DFT results

Compound; Space group; Case; Functional; Remark; Result; experiment
Ir4Ni5; I4/mmm; -; HSE06; -; theoretical band-gap energy 0.0 eV; -
ScBr3; -; nanosheet; LDA; -; VBM depth below vacuum 7.2 eV; -
CaTaNO2; I4/mcm; -; HSE06; -; "theoretical largest spacing between adjacent energy levels near the Fermi level 2.293 eV; theoretical HOMO-LUMO gap 2.293 eV"; CaTaNO2 (orthorhombic perovskite, Pnma): band gap 2.4 eV (powder, diffuse reflectance)
Ti5VC3N3; Pm; neutral missing titanium atom (next to 1 C and 5 N), calculated in a cell of 24 atoms; OFR2; -; electronic density of states near the Fermi level (within about 0.4 eV) 0.290 states/eV per atom; -
RbCrSe2; R3m; (11-20)-oriented surface, d_slab = 7.6 Å; SCAN+rVV10; -; net magnetic moment μ 0.8 Bohr magnetons per atom; -
InGa5TeSe2S3; Cm; -; MACE-MPA-0 (machine-learned potential); doubtful: it includes the strain energy of another functional's geometry; enthalpy of formation -0.5 eV/atom; -
Y4AuCu2Zn; R-3m; (10-10)-oriented surface, d_slab = 4.3 Å; BLYP; doubtful: it includes the strain energy of another functional's geometry; surface energy 1.0 J/m²; -
ScTeSe; Cmcm; (010) surface, 14.5 Å film; HSE06; doubtful: it includes the strain energy of another functional's geometry; surface energy 0.6 J/m²; -
Nb12Cu3Pb; Fm-3; -; HSE06; -; "electronic density of states near the Fermi level (within about 0.4 eV) 0.986 states/eV per atom; energy of mixing ΔE_mix (reference states: Nb3Cu and Nb3Pb, both in space group Pm-3n) 37.23 meV per atom"; -
ScZn2; P63/mmc; magnesium substituting for zinc (6-fold site), 1-in-24 replacement; r²SCAN+SOC; -; electronic density of states near the Fermi level (within about 0.4 eV) 0.754 states/eV per atom; -
Nb2PtNi; P4/mmm; -; r2SCAN; -; electronic density of states near the Fermi level (within about 0.4 eV) 0.698 states/eV per atom; -
BaNiAuP; P4/nmm; (100)-oriented surface, d_slab = 3.9 Å; r2SCAN; -; VBM depth below vacuum 4.6 eV; -